Simulation summary

LuIr2 [Fd-3m] | B3LYP | atomic volume 18.0 Å³ per atom [experimental value: volume 17.30 Å³/atom (diffraction)]
Cr3Si [Pm-3n] | optB86b-vdW | atomic volume 11.3 Å³ per atom [experimental value: volume 11.81 Å³/atom (diffraction)]
B2 TiCo [Pm-3m] | r2SCANh | atomic volume 13.6 Å³ per atom
Ca2Fe2O5 [Pnma] | PBE+D3 | atomic volume 12.3 Å³ per atom [experimental value: volume 12.46 Å³/atom (300 K, diffraction)]
antifluorite Li2Se [Fm-3m] | PET-MAD (a learned potential that was trained on r2SCAN), at its own relaxed structure and not DFT's | atomic volume 17.9 Å³ per atom [experimental value: volume 18.05 Å³/atom (diffraction)]
Tl2TeBr6 [P4/mnc, #128] | B3LYP | atomic volume 39.2 Å³ per atom [experimental value: volume 33.10 Å³/atom (diffraction)]
SeO2 [P42/mbc] | r2SCAN meta-GGA | atomic volume 15.1 Å³ per atom [experimental value: volume 14.75 Å³/atom (286 K, diffraction)]
rock-salt EuO | HSE06 hybrid DFT | atomic volume 16.8 Å³ per atom [experimental value: volume 17.01 Å³/atom (diffraction)]